First-principles data

At the PBE+D3(BJ) level, a 2D sheet of cadmium dichloride (No. 166) (layer count 2) shows an electron affinity of 4.2 eV.

According to PBEsol, ScInN2 (P4/mmm) has a shear modulus (Hill average) of 121.0 GPa, a Young's modulus (Hill average) of 300.5 GPa, an elastic constant C11 of 382.6 GPa, an elastic constant C12 of 82.69 GPa and an elastic constant C13 of 127.6 GPa.

Measurements on Mg (P63/mmc) find a volume of 23.79 Å³/atom (diffraction). At the EAM (force field) level, hexagonal close-packed elemental magnesium shows a volume of 23 Å³ per atom.

At the PBE level, Hg$_2$SeTe$_2$Zn (No. 119) (remark: doubtful) shows a shear modulus (Hill average) of 15.25 GPa, a Young's modulus (Hill average) of 40.55 GPa, an elastic constant C11 of 63.61 GPa, an elastic constant C12 of 21.81 GPa, an elastic constant C13 of 33.21 GPa and an elastic constant C33 of 52.35 GPa.

At the MACE-MPA-0 (machine-learned potential) level, Hf$_3$O$_8$W (No. 65) shows a shear modulus (Hill average) of 73.62 GPa, a Young's modulus (Hill average) of 196.5 GPa, a Poisson's ratio (Hill average) of 0.335, a longitudinal speed of sound in a polycrystal of 5.669 km/s, a transverse speed of sound in a polycrystal of 2.825 km/s and an elastic Debye temperature of 404.4 K.

In experiments on Si3N4 (phase not stated), the mean surface energy is 1.8 J/m² (clean powder surface). At the LAK level, a β-trisilicon tetranitride(0001) slab (thickness t = 5.8 Å) (remark: doubtful: it includes the strain energy of another functional's geometry) shows a surface energy of 2.9 J/m².

According to PET-OMAD-S (machine-learned potential), Na2LiCo3O6 (C2/m) (remark: without LO-TO splitting) has a highest zone-center phonon of 599 cm⁻¹.

According to PBEsol, an In$_2$NSb(11$\bar{2}$0) slab (No. 160) (thickness t = 3.9 Å) has a surface energy of 0.2 J/m².

At the r²SCAN level, a CoH$_6$VZr$_2$(010) slab (No. 38) (thickness t = 3.6 Å) shows a density of states within about 0.2 eV of the Fermi level of 0.365 states/eV per atom, a spin polarisation near the Fermi level of 1.30 % and a largest spin moment on one atom of 1.193 μB.

At the WC level, IrLaSi$_3$ (No. 107) shows a density of states within about 0.4 eV of the Fermi level of 0.324 states/eV per atom.

At the MACE-MPA-0 (machine-learned potential) level, CoRhAgCu (P1) shows a transverse speed of sound in a polycrystal of 2.189 km/s and an elastic Debye temperature of 304.1 K.

According to PBEsol, neutral antisite Au on the Li sublattice (next to 3 As, 4 Au, 3 Ga and 4 Li) in AsAu$_2$GaLi$_4$ (No. 160) (supercell size: 32 atoms) has a mean outward shift of the defect site's first shell of neighbours of 0.019 Å and a largest shift of a host atom of 0.278 Å.

According to PBE, a cubic boron monoarsenide(110) slab (thickness t = 20.4 Å) has an electron affinity of 4.8 eV.

According to LDA, a disilicon dinitride oxide(010) slab (No. 36) (thickness t = 8.2 Å) has a surface energy of 2.4 J/m².

At the revPBE level, a Co$_2$Si$_2$Zr(100) slab (No. 139) (thickness t = 3.7 Å) shows a work function of 4.3 eV.

At the MACE-MPA-0 (machine-learned potential) level, Nb$_2$O$_8$TiZr (No. 6) shows a formation energy of -2.9 eV per atom.